DFT results

n = 3 Ruddlesden–Popper Sr4Ti3O10, at a pressure of 3 GPa | DFT (r2SCAN) | m_e* 0.65 m₀
Cu4CdHgSn2Te8 (Amm2, orthorhombic), at a pressure of 2 GPa | DFT (r2SCAN) | distance from copper to the furthest atom in its first coordination sphere 2.554 angstrom | volumetric strain -3.685 %
HfNi8 (I4/mmm, tetragonal) | DFT (r2SCAN) | density of states within about 0.2 eV of the Fermi energy 0.940 states/eV per atom | near-E_F spin polarization -67.76 % | highest spin moment of any atom 0.540 μB
C5H3I2N (Fmm2, orthorhombic), at a pressure of 3 GPa | r2SCAN+D3(BJ) | m_e* 0.73 m₀
Ag2TeCl6 (R-3, rhombohedral), R3 ordering, 67% unlike pairs | r2SCAN+D3(BJ) | ΔE relative to the R-3 ordered structure (67% unlike pairs) 0.000 meV per atom
NaCoCl3 (Cmc21, orthorhombic) | DFT (PBEsol) | highest spin moment of any atom 2.386 μB
Zr2Co2Sn (P4/mbm), +1.5% uniaxial strain along [001] | DFT (r2SCAN) | lattice parameter a 7.117 angstrom | c lattice constant 3.323 angstrom | density 8.268 g/cc | avg. NN distance r_NN 2.646 angstrom | minimum distance from Zr to its nearest neighbors 2.641 angstrom | distance from zirconium to the furthest atom in its first coordination sphere 2.698 angstrom
A15 niobium-three-tin | PET-OMat-S (machine-learned potential) | average volume per atom 18.9 Å³/atom; vs experiment: volume 18.42 Å³/atom (diffraction)
SrCdGe2As4 (P1, triclinic) | PET-OMat-S (machine-learned potential) | lowest zone-center optical phonon frequency (negative if imaginary) 30.75 cm-1
lithium metaantimonate (R-3c, rhombohedral) | hybrid DFT (HSE06) | average volume per atom 10.3 Å³/atom; vs experiment: LiSbO3 (Pnna): volume 10.78 Å³/atom (diffraction)
Ag2Li2RhO4 (C2/m, monoclinic) | PBEsol+DMFT | largest persistent d-electron local moment in the paramagnet 0.211 μB | highest instantaneous on-site magnetic moment of the d electrons 1.178 μB | mass enhancement factor 1.075
HfZrTi2O8 (Cm, monoclinic), -1.6% equibiaxial strain in (001) | DFT (PBEsol) | average volume per atom 12.6 Å³/atom
NiGe4 (P3121, trigonal), -1% equibiaxial strain in (0001) | SevenNet-0 (machine-learned potential) | average volume per atom 17.1 Å³/atom
FeSbTe (P21/c, monoclinic), [100] axis strained uniaxially by +2.25% | hybrid DFT (HSE06) | average volume per atom 20.2 Å³/atom
Co3Ga (Pm-3m, cubic), +1% equibiaxial strain in (001) | PBEsol+DMFT | largest persistent d-electron local moment in the paramagnet 0.766 μB | highest instantaneous on-site magnetic moment of the d electrons 1.570 μB | mass enhancement factor 2.277
2H-CuAlO2 (P63/mmc), +2.4% uniaxial strain along [11-20] | mTASK | m_e* 0.73 m₀
Co7Sn (Fm-3m) | DFT (PBEsol) | density of states within about 0.2 eV of the Fermi energy 1.308 states/eV per atom | near-E_F spin polarization -67.17 % | highest spin moment of any atom 1.677 μB | magneto-crystalline anisotropy energy per atom (positive values indicate an easy axis) 0.000 meV per atom | magnetocrystalline anisotropy energy per unit volume (positive values favor an easy axis) 0.000 MJ/m³ | orbital moment m_orb of the most strongly magnetic element 0.073 μB
C8H7BrO2 (P-1, triclinic), at a pressure of 2 GPa | rVV10 (remark: doubtful: the cell isn't fully relaxed; without LO-TO splitting) | top zone-centre optical mode 3147 cm-1
Sr2OTe (P4/nmm, tetragonal) | PET-OMAD-S (machine-learned potential) | average volume per atom 26.3 Å³/atom
GeCN2 (P63/mmc, hexagonal) | DFT (r2SCAN) | average volume per atom 13.5 Å³/atom
BiNSe2F6 (Cmmm, orthorhombic) | HSE06+D3 (remark: doubtful: two programs disagree under rev-vdW-DF2) | calculated band gap 1.82 eV
TiSn2S3Se3 (R3), +1% uniaxial strain along [11-20] | PET-OMat-S+D3(BJ) (machine-learned potential) | strain energy 0.626 meV per atom | tension-positive uniaxial stress 0.867 GPa
Si8Ge3C3Sn2 (Pm, monoclinic), at a pressure of 1.5 GPa | SCAN+rVV10 | density of states within about 0.4 eV of the Fermi energy 0.103 states/eV per atom
Sr2MgSe3 (P-3m1, trigonal) | DFT (r2SCAN) | average volume per atom 27.2 Å³/atom
chalcopyrite silver selenogallate | hybrid DFT (HSE06) | calculated band gap 1.46 eV; vs experiment: band gap 1.83 eV
Ca2PtAu (Amm2, orthorhombic) | optB88-vdW | average volume per atom 23.8 Å³/atom
ScAl6GaN8 (P3m1), +3.6% uniaxial strain along [0001] | DFT (r2SCAN) | average volume per atom 11.2 Å³/atom
Cu2VCl6 (R3, rhombohedral) | rev-vdW-DF2 | average volume per atom 21.1 Å³/atom
GeAs2S2Te2 (Pmm2, orthorhombic), cell parameters taken from GeSb2S2Te2 | DFT (LDA) | calculated band gap 0.00 eV
BaGe2 (P-3m1) | PBEsol+D3(BJ) | formation energy from the elements -0.62 eV/atom
Co2CuAl4 (R-3m, rhombohedral) | WC | density of states within about 0.2 eV of the Fermi energy 0.343 states/eV per atom
ordered Hg0.2Mg0.8S (I-4, tetragonal), [110] axis strained uniaxially by +3% | DFT (PBEsol) | m_e* 0.25 m₀